First-principles data

HSE06 predicts that baddeleyite-type tantalum oxide nitride has a calculated minimum vertical gap between the valence and conduction bands of 3.37 eV. In experiments on it, the smallest direct gap is 2.67 eV (powder, optical).
r²SCAN predicts that La3Pt3In3H2 (P-62m) has a calculated band gap of 0.0 eV.
r2SCAN+rVV10 predicts that rubidium triiodide (RbI₃) (Pnma, no. 62) has an E_form of -0.9 eV atom⁻¹. When RbI3 (Pnma) is measured, the formation enthalpy is -346.4 kJ/mol (298.15 K, National Bureau of Standards evaluation of solid-state cell and decomposition-pressure data).
r²SCAN predicts that Chevrel-phase Mo₆TlS₈ has a ρ of 5.86 g/cm3, an energy above the lowest-energy combination of other phases of 35 meV per atom, a cohesive energy of 4.74 eV atom⁻¹ and a D(EF) of 0.67 per eV per atom.
PBE-D3(BJ) predicts that ATO-type SiO2 at 313 K and 3.4 bar has an E − E_quartz of 8.5 kJ/mol per T.
PBE predicts that Pt₂Cs (Cmmm, no. 65) has an atomic volume of 31 Å3/atom.
r2SCAN+rVV10 predicts that GaLiGe (F-43m, no. 216) has an atomic volume of 17 Å3/atom. In the lab, GaLiGe (P63mc) shows a volume of 17.07 Å³/atom (diffraction).
r2SCAN+rVV10 gives PbCl2-type barium chlorobromide (Pnma, no. 62) an atomic volume of 31 Å3/atom.
r2SCAN+D4 predicts that the (0001) surface of beta-zirconium chloronitride has a surface formation energy of 0.1 J/m^2.
HSE06, with the vacuum from r2SCAN+rVV10 predicts that the (111) surface of vacancy-ordered double perovskite K2PdCl6 (Fm-3m) has an ionization potential from the HSE06 hybrid functional of 7.69 eV and a HSE06 electron affinity of the most stable surface of 5.43 eV.
PBE gives B2 HfPt (Pm-3m) a magnetic moment of 0.0 μB/atom.
PBE predicts that Ba2AuGe (Pmma) has a ρ of 6.62 g/cm3, an energy above the lowest-energy combination of other phases of 40 meV per atom, a cohesive energy of 3.28 eV atom⁻¹ and a D(EF) of 0.59 per eV per atom.